First-principles data

Crystal & Space group & Case & Method & Remark & Result & observed \\
\hline
TiGeO4 & Cmmm & - & HSE06 & - & computed least direct gap 2.97 eV; computed band gap with spin-orbit coupling 2.97 eV; density 5.20 g/cm³; energy above competing phases 24 meV/atom & - \\
MgHgSn2S6O24 & R3 & - & r2SCANh & - & computed least direct gap 4.51 eV; computed band gap with spin-orbit coupling 4.43 eV; density 3.70 g/cm³; energy above competing phases -5 meV/atom & - \\
SnSrLi2Te4 & I-42m & - & r2SCANh & - & computed least direct gap 1.30 eV; computed band gap with spin-orbit coupling 1.30 eV; density 4.71 g/cm³; energy above competing phases 11 meV/atom & - \\
triclinic stannous pyrophosphate & - & - & HSE06 & - & computed least direct gap 4.49 eV & - \\
Ba2BiInS5 & Cmc21 & - & HSE06 & - & computed least direct gap 2.81 eV; computed band gap with spin-orbit coupling 2.08 eV; density 5.06 g/cm³; energy above competing phases -13 meV/atom & band gap 1.55 eV (UV-vis-NIR optical absorption), density 5.118 g/cm³ (single crystal, 293 K, X-ray density, single-crystal X-ray diffraction) \\
K2Nb3F9 & C2/m & - & HSE06 & - & computed least direct gap 2.25 eV & - \\
TlPrS2 & R-3m & - & HSE06 & 4f levels left out & computed least direct gap 2.96 eV & - \\
KInO2 & R-3m & - & HSE06 & - & computed least direct gap 3.87 eV; computed band gap with spin-orbit coupling 3.73 eV & - \\
SrSn3S4 & P21/m & no spin & HSE06+D3 & - & computed least direct gap 1.07 eV; density 5.09 g/cm³ & - \\
SrHf(BO3)2 & R-3 & - & HSE06 & - & computed least direct gap 7.15 eV; computed band gap with spin-orbit coupling 7.03 eV; density 5.22 g/cm³; energy above competing phases -15 meV/atom & - \\
WBaTeO5F2 & P2_1/c & - & HSE06 & - & computed least direct gap 4.55 eV & - \\
ZnLa2O4 & Cmce & - & HSE06 & - & computed least direct gap 3.12 eV; computed band gap with spin-orbit coupling 3.12 eV & - \\
ErLiTe2 & P-42_1m & - & HSE06 & 4f levels left out & computed least direct gap 1.60 eV & - \\
RbK2TbV2O8 & P-3m1 & - & HSE06 & 4f levels left out & computed least direct gap 5.10 eV & - \\
CdAg2GeTe3Se & Cm & - & HSE06 & - & computed least direct gap 0.61 eV & - \\
AlCd2AgTe4 & I-42m & - & HSE06 & - & computed least direct gap 1.77 eV; computed band gap with spin-orbit coupling 1.52 eV & - \\